Calculated properties

| crystal | symmetry | system | measured | functional | remark | result |
|---|---|---|---|---|---|---|
| B20-type MnGe | - | biaxially strained by -2% in the (111) plane | unstrained MnGe (B20 cubic, P213): ordered moment 1.83 μB (for Mn, 10 K, neutron powder diffraction) | HSE06 | - | density of electronic states g(E) within roughly 0.2 eV on either side of the Fermi level 0.333 states/eV per atom; degree of spin polarisation around EF -19.98 %; largest atomic spin magnetic moment 3.032 Bohr magnetons |
| Fe5Si | P-62m | +0.5% biaxial strain in the (0001) plane | - | OFR2 | - | density of electronic states g(E) within roughly 0.2 eV on either side of the Fermi level 1.121 states/eV per atom; degree of spin polarisation around EF 31.54 %; largest atomic spin magnetic moment 1.220 Bohr magnetons; energy difference ΔE with respect to the unstrained lattice 0.870 meV per atom; average of the two in-plane principal stresses (tension taken as positive) 2.797 GPa |
| CrB-type ScSi | Cmcm | +1% biaxial strain in the (100) plane | - | vdW-DF3-opt1 | - | density of electronic states g(E) within roughly 0.2 eV on either side of the Fermi level 0.562 states/eV per atom; average Fermi velocity 4.032 10⁵ m/s |
| Ir7RhNi2 | P3m1 | -3% uniaxial strain along [0001] | - | HSE06 | doubtful: the average over energy may be far from the value at the Fermi level itself, and can even change the other way | density of electronic states g(E) within roughly 0.2 eV on either side of the Fermi level 0.881 states/eV per atom |